[DFT (LDA)] gallium aluminum nitride Ga2AlN3 in I-4m2, using the In2AlN3 cell parameters: calculated band gap = 1.13 eV; vs experimental value: Ga2AlN3 (alloy, P63mc): band gap 4.09 eV (film, photoluminescence peak)